DFT results

Crystal & Space group & System & Theory & Remark & Result & measured \\
\hline
Ir2Ba3H12 & No. 164 & - & r2SCAN+rVV10 & - & magnetization M 0.0 Bohr magnetons per atom & - \\
mercury indium selenide & No. 121 & - & the Wannier-Mott model (on r2SCAN's masses and permittivity) & - & Wannier-Mott exciton radius 50.0 Å; exciton binding energy in the hydrogenic Wannier model 0.019 eV & - \\
AlSrLi3Te4 & No. 215 & - & r²SCAN & - & E_form -1.1 eV atom⁻¹ & - \\
WCI2 & No. 44 & - & r2SCAN+rVV10 & - & ρ 7.14 g/cm^3; energy relative to the most stable decomposition products 859 meV/atom; cohesive energy (E_coh) 4.06 eV atom⁻¹; electronic density of states at the Fermi level N(E_F) 0.28 per eV per atom & - \\
CsAuF3 & I4/mmm & - & G₀W₀@r2SCAN (with r2SCAN's spin-orbit coupling added) & - & calculated spin-orbit-corrected G0W0 minimum direct gap 1.67 eV; calculated minimum direct gap minus fundamental gap from G0W0 with spin-orbit coupling 0.02 eV & - \\
BiCsF4 & No. 4 & - & rev-vdW-DF2 & - & ρ 5.78 g/cm^3; energy relative to the most stable decomposition products 18 meV/atom & - \\
Zn2ZrSc & No. 225 & - & r²SCAN & the magnetic order is undecided & magnetization M 0.0 Bohr magnetons per atom & - \\
PtLiH2 & No. 123 & element: H & PBEsol, harmonic & - & PBEsol frequency of the lowest zone-center optical mode (imaginary given as negative) 237 1/cm; GGA-PBEsol frequency of the top Gamma-point phonon excluding the LO shift 1596 1/cm; min ω_ph(q) over cell-doubling q (PBEsol, < 0 if imaginary) 61 1/cm; PBEsol frequency of the most unstable phonon mode (negative, or 0 if no mode is unstable) 0 1/cm; ω_max (PBEsol phonons) 1862 1/cm; PBEsol mean phonon frequency ⟨ω⟩ 550 1/cm & - \\
RaNH & I4mm & - & r²SCAN & - & ρ 6.94 g/cm^3; cohesive energy (E_coh) 3.47 eV atom⁻¹ & - \\
NbIn2S2 & No. 160 & wavelength: 633, thickness: 10 & r2SCAN, for the best-conducting or the mean polarisation & - & lowest plasmon resonance energy (max-conductivity or avg. polarization) 4.08 eV & - \\
magnesium germanium nitride & No. 122 & - & HSE06 & - & calculated band-gap energy 4.0 eV & MgGeN2 (Pna21): band gap 4.28 eV (film, optical transmittance) \\
SrCu & Cmcm & - & r²SCAN & - & calculated band-gap energy 0.0 eV & - \\
KNaSn2Br6 & R3 & - & r²SCAN & - & E_form -1.2 eV atom⁻¹ & - \\
CrLiSe2 & No. 166 & - & r²SCAN & - & E_form -1.1 eV atom⁻¹ & - \\
NiGe3F6 & No. 156 & - & r2SCAN+U & - & calculated smallest direct gap 2.39 eV & - \\
beryllium & No. 194 & - & r²SCAN & - & E_form 0.1 eV atom⁻¹ & - \\
TcLi4O5 & No. 87 & - & HSE06 & - & calculated band-gap energy 0.0 eV & - \\
SnMgLaH & No. 187 & - & r²SCAN & - & ρ 5.51 g/cm^3; cohesive energy (E_coh) 3.49 eV atom⁻¹ & - \\
AlNiSi2 & No. 156 & - & r2SCAN+rVV10 & - & E_form -0.4 eV atom⁻¹ & - \\
MgCaGe2N4 & No. 82 & - & r2SCAN, averaged at 300 K & - & avg. m_h* 1.48 mₑ & - \\
Rh2PrSi2 & No. 139 & (105) face & r²SCAN & - & specific surface energy 1.6 J/m^2 & - \\
PI3 & R3 & - & r2SCAN+rVV10 & - & E_form -0.1 eV atom⁻¹ & PI3 (P63): formation enthalpy -59.32 kJ/mol \\
ScAuHCl & No. 36 & - & r2SCAN+rVV10 & - & calculated band-gap energy 1.7 eV & - \\
MoP2 & I4/mcm & - & r²SCAN & - & magnetization M 0.0 Bohr magnetons per atom & - \\